Calculated properties

formula, symmetry, case, functional, remark, result, experimental value
rhombohedral Mg3Zn4Se7, "R3m, #160", -, HSE12, -, calculated lowest direct band-gap energy E_dir 2.901 eV; hole effective mass (harmonic mean over directions) 0.475 m_0, -
rhombohedral FeAu, "R-3m, #166", spins alternating (0001) planes, DFT-PBEsol, -, magnetic moment 0.00 μB/atom, -
tetragonal Sr4Hf3O10, "I4/mmm, #139", at 5 GPa, TASK, -, electron effective mass m* 0.51 m_0, -
trigonal Cd3Hg3S2Te4, "P3m1, #156", -, DFT-PBEsol, without LO-TO splitting, highest-frequency Γ mode without LO–TO splitting 269 cm-1, -
orthorhombic chromium disilicide, "Fddd, #70", -, DFT-PBEsol, doubtful, calculated band gap 0.00 eV, "CrSi2 (hexagonal C40, P6222): band gap 0.4 eV (quoted from earlier experiments)"
rhombohedral Nb2Fe3Ni, "R-3m, #166", spins 120° order, DFT-PBEsol, -, highest spin magnetic moment among all atomic sites 0.727 Bohr magnetons; relative energy ΔE (FM start = 0) 82.42 meV per Fe atom, -
tetragonal Hf2ZrSiO8, "P-42m, #111", -, DFT-HSE06, -, unit-cell parameter a 4.982 angstrom; lattice parameter c 4.995 angstrom; density ρ 8.094 g/cm^3; mean nearest-neighbour distance 1.890 angstrom, -
1T-niobium diselenide, -, "+2.4% uniaxial strain along [1-100], other dimensions held", GFN1-xTB (tight binding), -, density of states within about 0.2 eV of the Fermi energy 1.252 states/eV per atom; ⟨vF⟩ 1.928 10⁵ m/s; energy relative to the unstrained structure 3.163 meV per atom; applied uniaxial stress (σ > 0 for tension) 2.127 GPa, -
orthorhombic RuGa2, "Fddd, #70", -, GW (G0W0 from r2SCAN), -, calculated band gap 0.96 eV, band gap 0.42 eV (thermal gap)
cubic Mn3Sn, "Fm-3m, #225", -, WC, not the ground state; doubtful, magnetic moment 0.25 μB/atom, -
hexagonal CsTaCl3, "P6_3/mmc, #194", -, r2SCAN+rVV10, "doubtful: the k-mesh, or the interpolation on it, may be too coarse", density of states within about 0.2 eV of the Fermi energy 0.309 states/eV per atom, -
Pb7STe6, C2/m, +0.5% biaxial strain in the (001) plane, SevenNet-0 (machine-learned potential), -, atomic volume 34.3 A^3/atom, -
tetragonal In2SnF4, "I4/mmm, #139", -, r2SCAN+rVV10, -, calculated lowest direct band-gap energy E_dir 2.060 eV, -
monoclinic ScAl3BN5, "Cm, #8", -, PET-OMat-S (machine-learned potential), without LO-TO splitting, highest-frequency Γ mode without LO–TO splitting 872 cm-1, -
CdZnSnSe4, I-4, -, DFT-HSE06, -, formation energy from the elements -0.62 eV atom⁻¹, -
tetragonal MgInSnP, "P4mm, #99", -, DFT-PBEsol, -, lowest optical-branch frequency at the BZ center (negative for an imaginary mode) 32.54 cm-1, -
triclinic C4H6N4O3Se2, "P-1, #2", -, r2SCAN+D3(BJ)-ATM, -, atomic volume 11.2 A^3/atom, -
Rb2NaP, P63/mmc, -, DFT-HSE06, -, atomic volume 34.2 A^3/atom, -
orthorhombic LuPdAl, "Pnma, #62", -3% uniaxial strain along [001], HISS, -, calculated band gap 0.00 eV, -
rhombohedral BaLaNO, "R3m, #160", -1.6% biaxial strain in the (0001) plane, DFT-HSE06, -, calculated band gap 1.82 eV, -
dhcp Al, P63/mmc, +1.5% biaxial strain in the (0001) plane, DFT (LDA), -, atomic volume 16.2 A^3/atom, unstrained Al (Fm-3m): volume 16.41 Å³/atom (diffraction)
Pb2SeTe, R-3m, -, DFT-HSE06, -, atomic volume 31.8 A^3/atom, -
tetragonal W2RuAg, "P4/mmm, #123", -, PET-OMat-S (machine-learned potential), -, lowest optical-branch frequency at the BZ center (negative for an imaginary mode) 81.87 cm-1, -
trigonal Fe6N, "P-31m, #162", -, DFT-r2SCAN, -, magnetic moment 2.36 μB/atom, -
rhombohedral ordered ZnSn0.5Si0.5O3, "R3, #146", -, rigid-ion Morse (force field), without LO-TO splitting, highest-frequency Γ mode without LO–TO splitting 860 cm-1, -
tetragonal Pb2ZrO2Se2, "I4/mmm, #139", -, SevenNet-0 (machine-learned potential), without LO-TO splitting, highest-frequency Γ mode without LO–TO splitting 303 cm-1, -
FePdF6, R-3, -, DFT-r2SCAN, -, unit-cell parameter a 5.014 angstrom; lattice parameter c 13.76 angstrom; density ρ 4.592 g/cm^3; mean nearest-neighbour distance 1.939 angstrom, -
monoclinic ordered W0.5Mo0.5Se0.75Te1.25, "Cm, #8", at 8 GPa, mTASK, doubtful, electron effective mass m* 0.41 m_0, -
tetragonal Zr3NbCN3, "P4/mmm, #123", -, DFT-HSE06, -, formation energy from the elements -1.49 eV atom⁻¹, -
trigonal KFeO6Cl, "P312, #149", at 5 GPa, PBEsol+SOC, -, highest spin magnetic moment among all atomic sites 1.606 Bohr magnetons; magnitude of the largest atomic orbital magnetic moment 0.003 Bohr magnetons, -
orthorhombic ScAgAlSn, "Pmmm, #47", -, DFT (LDA), without LO-TO splitting, highest-frequency Γ mode without LO–TO splitting 277 cm-1, -
monoclinic SnGe2SeTe2, "Cm, #8", -1.5% uniaxial strain along [010], DFT-r2SCAN, doubtful, first-shell Ge bond distance (max.) 3.562 angstrom, -